Calculated properties

[MACE-MPA-0 (machine-learned potential)] AgCuZnGeTe4 (I-4, no. 82), under biaxial strain of +1.5% in the (001) plane, other dimensions fixed (remark: without LO-TO splitting): highest-frequency Γ mode without LO–TO splitting = 184 cm-1
[MACE-MPA-0 (machine-learned potential)] KBa2TaO5 (Immm, no. 71) (remark: without LO-TO splitting): highest-frequency Γ mode without LO–TO splitting = 634 cm-1
[GGA-PBEsol] LaYCu2S4 (P-3m1, no. 164) (remark: without LO-TO splitting): highest-frequency Γ mode without LO–TO splitting = 442 cm-1
[PET-OMat-S (machine-learned potential)] RuSbAs (Pmn21, no. 31) (remark: without LO-TO splitting): highest-frequency Γ mode without LO–TO splitting = 261 cm-1
[DFT-LDA] Sr2ZnO3 (Immm, no. 71) (remark: without LO-TO splitting): highest-frequency Γ mode without LO–TO splitting = 566 cm-1
[r²SCAN] K3P (P63/mmc, no. 194) (remark: without LO-TO splitting): highest-frequency Γ mode without LO–TO splitting = 176 cm-1
[PET-OMat-S (machine-learned potential)] Zr2RhNiCu2Al2 (P-4m2, no. 115) (remark: without LO-TO splitting): highest-frequency Γ mode without LO–TO splitting = 279 cm-1
[r²SCAN] Ga3VO7 (R3m) (remark: without LO-TO splitting): highest-frequency Γ mode without LO–TO splitting = 1014 cm-1
[GGA-PBEsol] Rb2H2Te (C2/c, no. 15), (100) in-plane biaxial strain of +0.8% (remark: without LO-TO splitting): highest-frequency Γ mode without LO–TO splitting = 4056 cm-1
[MACE-MPA-0 (machine-learned potential)] Ti3C2N (P-3m1, no. 164) (remark: without LO-TO splitting): highest-frequency Γ mode without LO–TO splitting = 684 cm-1
[GGA-PBEsol] Mo3Au2 (I4/mmm, no. 139) (remark: without LO-TO splitting): highest-frequency Γ mode without LO–TO splitting = 258 cm-1
[PET-OMat-S (machine-learned potential)] ScNiAl (P63/mmc) (remark: without LO-TO splitting): highest-frequency Γ mode without LO–TO splitting = 341 cm-1
[GGA-PBEsol] HfTa2Nb3C6 (P4mm) (remark: without LO-TO splitting): highest-frequency Γ mode without LO–TO splitting = 651 cm-1
[rVV10] AlTe (P-3m1, no. 164) (remark: without LO-TO splitting): highest-frequency Γ mode without LO–TO splitting = 421 cm-1
[HSE] La2TiNbGe2 (P-4m2, no. 115), under biaxial strain of +2% in the (001) plane, other dimensions fixed (remark: without LO-TO splitting): highest-frequency Γ mode without LO–TO splitting = 246 cm-1
[MACE-MPA-0 (machine-learned potential)] AgZnBi (C2/m, no. 12) (remark: without LO-TO splitting): highest-frequency Γ mode without LO–TO splitting = 139 cm-1
[HSE06+D3(BJ)] OCl2 (I41/amd) (remark: without LO-TO splitting): highest-frequency Γ mode without LO–TO splitting = 715 cm-1
[GGA-PBEsol] Pd2Cu2InSn (I4mm, no. 107), (110) in-plane biaxial strain of -0.8% (remark: without LO-TO splitting): highest-frequency Γ mode without LO–TO splitting = 217 cm-1
[DFT-LDA] CuC2N3 (Cmcm, no. 63), (010) in-plane biaxial strain of -1% (remark: doubtful: it relaxed to a cell whose proportions differ from the given one's by over 8%; without LO-TO splitting): highest-frequency Γ mode without LO–TO splitting = 2404 cm-1; vs measured: unstrained CuC2N3 (Cmcm): highest zone-centre phonon = 2294 cm⁻¹ (powder, Raman and infrared spectroscopy)
[SG4] Rb3CuI2 (Immm, no. 71), (001) in-plane biaxial strain of +1% (remark: without LO-TO splitting): highest-frequency Γ mode without LO–TO splitting = 74 cm-1
[PET-OMAD-S (machine-learned potential)] Hf2TiRh9 (P-3m1, no. 164) (remark: without LO-TO splitting): highest-frequency Γ mode without LO–TO splitting = 233 cm-1
[GGA-PBEsol] PdSi2 (Fm-3m, no. 225) (remark: without LO-TO splitting): highest-frequency Γ mode without LO–TO splitting = 271 cm-1
[GGA-PBEsol] MgBeCd4Se2Te4 (C2, no. 5), uniaxial strain ∥ [010]: +2% (remark: without LO-TO splitting): highest-frequency Γ mode without LO–TO splitting = 421 cm-1
[r²SCAN] marcasite-type FeSe2 (Pnnm, no. 58), (010) in-plane biaxial strain of +1% (remark: without LO-TO splitting): highest-frequency Γ mode without LO–TO splitting = 311 cm-1
[GGA-PBEsol] GeSi5C5Sn (P3m1, no. 156) (remark: without LO-TO splitting): highest-frequency Γ mode without LO–TO splitting = 867 cm-1
[HSE] CuCdAlS3 (Cm) (remark: without LO-TO splitting): highest-frequency Γ mode without LO–TO splitting = 474 cm-1
[SevenNet-0 (machine-learned potential)] Cd3Hg2SeTe4 (R3m, no. 160), (10-10) in-plane biaxial strain of -0.8% (remark: without LO-TO splitting): highest-frequency Γ mode without LO–TO splitting = 148 cm-1
[PET-OMat-S+D3(BJ) (machine-learned potential)] CuAlI4 (I-4, no. 82) (remark: without LO-TO splitting): highest-frequency Γ mode without LO–TO splitting = 322 cm-1
[GGA-PBEsol] Zr3PdPt2Zn3In3 (Imm2), at 5 GPa (remark: without LO-TO splitting): highest-frequency Γ mode without LO–TO splitting = 220 cm-1
[GGA-PBEsol] Mg3BeS2Se2 (R3m, no. 160) (remark: without LO-TO splitting): highest-frequency Γ mode without LO–TO splitting = 597 cm-1
[r²SCAN] Be3ZnTe4 (P-43m, no. 215) (remark: without LO-TO splitting): highest-frequency Γ mode without LO–TO splitting = 493 cm-1
[MACE-MPA-0 (machine-learned potential)] Y6C3Se2S (C2/m, no. 12), at p = 4.5 GPa (remark: without LO-TO splitting): highest-frequency Γ mode without LO–TO splitting = 437 cm-1